At the PBEsol level, the (11-20) surface of SnSi3 (space group R3m) (8.1 Å film, hydrogen-capped) shows a calculated electronic band gap of 1.08 eV.

According to PBEsol, an ultrathin sheet of SnPtS4 has a calculated electronic band gap of 1.18 eV.

According to HSE06@PBE, a (101) slab of Bi2O2Se (space group #139) (11.1 Å film) has a calculated electronic band gap of 2.11 eV.

At the LDA level, CdZnS2 (space group R3m) shows a calculated electronic band gap of 1.12 eV.

At the LDA level, a sheet of NbMoSe4 (space group Pmma) (4 layers) shows a calculated electronic band gap of 0.00 eV.

At the LDA level, Mo4MnPtNi2 (space group #123) shows a calculated electronic band gap of 0.00 eV.

According to PBE, Cu3Al2 (space group C2/m) has a calculated electronic band gap of 0.00 eV. In the lab, Cu3Al2 (δ) shows a band gap of 0 eV (metallic, no gap).

According to r²SCAN, a (100) slab of MgAs2O6 (space group #136) (8.9 Å film) has a calculated electronic band gap of 2.29 eV.

At the PBEsol level, a (100) slab of orthorhombic YAlO3 (8.0 Å film) shows a calculated electronic band gap of 3.51 eV.

At the HSE03 level, the (001) surface of alpha-cristobalite GeO2 (space group P41212) (5.5 Å film) shows a calculated electronic band gap of 3.35 eV. In experiments on bulk GeO2 (rutile, P42/mnm), the band gap is 4.6 eV (single crystal, spectroscopic ellipsometry).

According to rev-vdW-DF2, WMoTe4 (space group #51) has a calculated electronic band gap of 0.77 eV.

At the LDA level, TaW (space group #67) shows a calculated electronic band gap of 0.00 eV.